{"compound": "MoSTe", "space_group": "F-43m", "method": "CHGNet 0.3.0 (machine-learned potential)", "G_Hill [GPa]": 3.20, "Young's modulus E in the Hill approximation [GPa]": 9.16, "elastic constant C11 [GPa]": 23.66, "elastic constant C12 [GPa]": 21.20, "elastic constant C44 [GPa]": 5.94, "VRH Poisson's ratio": 0.431}
{"compound": "AuCuBr₂", "space_group": "P3m1, trigonal", "system": "on the lattice of AuCuCl2", "method": "DFT-PBE", "remark": "doubtful: the gap is so narrow that the bands may be crossed or inverted", "calculated Eg (direct) [eV]": 0.069}
{"compound": "perovskite CsCaF₃", "system": "+3% biaxial strain in the (001) plane", "method": "HSE06@PBE", "calculated Eg (direct) [eV]": 8.744}
{"compound": "Ta₂VOs", "space_group": "Fm3̄m, cubic", "method": "DFT-PBE", "unit cell dimension a [Å]": 6.332, "D_calc [g/cm^3]": 15.78, "mean nearest-neighbor separation [Å]": 2.742}
{"compound": "MgIn₂HfO₆", "space_group": "P6̄m2, hexagonal", "method": "r²SCAN+rVV10", "calculated E_gap [eV]": 0.51}
{"compound": "Te", "space_group": "Pm-3m", "system": "started as C2/m", "experiment": "Te (P3221): volume = 33.77 Å³/atom (diffraction)", "method": "DFT (LDA)", "atomic volume [Å3/atom]": 30.8}
{"compound": "ordered Hf₀.₅Zr₀.₅Si", "space_group": "P2₁/c, monoclinic", "system": "+1.5% uniaxial strain along [001]", "method": "PET-MAD-S 1.6 (machine-learned potential)", "atomic volume [Å3/atom]": 17.4}
{"compound": "NbWMo2S8", "space_group": "P3m1", "system": "+2.25% biaxial strain in the (0001) plane, other dimensions held", "method": "DFT (LDA)", "remark": "doubtful: the average over energy may be far from the value at the Fermi level itself, and can even change the other way", "DOS within ~0.4 eV of EF [states/eV per atom]": 0.194}
{"compound": "Ba2ZrTiO6", "space_group": "Amm2", "system": "-1.5% biaxial strain in the (001) plane", "method": "rigid-ion Morse (force field)", "remark": "doubtful", "elastic strain energy [meV atom⁻¹]": 6.805, "mean biaxial stress (tension positive) [GPa]": -5.362}
{"compound": "MnSe", "space_group": "P6₃/mmc, hexagonal", "system": "+2.4% biaxial strain in the (11-20) plane", "experiment": "unstrained MnSe (NaCl type, Fm-3m): band gap = 2.5 eV", "method": "DFT-PBE", "remark": "not the ground state", "calculated E_gap [eV]": 0.00}
{"compound": "LaPbAlTiO₆", "space_group": "F4̄3m, cubic", "method": "DFT-r2SCAN", "unit cell dimension a [Å]": 7.721, "D_calc [g/cm^3]": 7.460, "mean nearest-neighbor separation [Å]": 2.076}
{"compound": "B₂NAs", "space_group": "P3m1, trigonal", "method": "PET-OMat-S (machine-learned potential)", "bulk modulus K [GPa]": 172}
{"compound": "AuZn", "space_group": "Pm-3m", "system": "on the lattice of AuCd", "method": "DFT-r2SCAN", "DOS within ~0.2 eV of EF [states/eV per atom]": 0.253, "average Fermi velocity [10⁵ m/s]": 15.25}
{"compound": "ordered Hf₀.₅Ti₀.₅O₂", "space_group": "P2₁, monoclinic", "experiment": "HfTiO4 (orthorhombic alpha-PbO2 type, disordered, Pbcn): formation enthalpy = -2034 kJ/mol (powder, 298 K, oxide-melt solution calorimetry with tabulated oxide enthalpies)", "method": "DFT-r2SCAN", "remark": "doubtful: it includes the strain energy of another functional's geometry", "formation energy [eV per atom]": -3.58}
{"compound": "alpha-MoB₂", "space_group": "P6/mmm, hexagonal", "experiment": "volume = 8.36 Å³/atom (diffraction)", "method": "DFT-PBEsol", "atomic volume [Å3/atom]": 8.6}
{"compound": "Al3GaO6", "space_group": "Cm", "system": "-4.5% biaxial strain in the (010) plane, other dimensions held", "method": "DFT-r2SCAN", "lowest ω_opt(Γ) (< 0 if imaginary) [1/cm]": 168.5}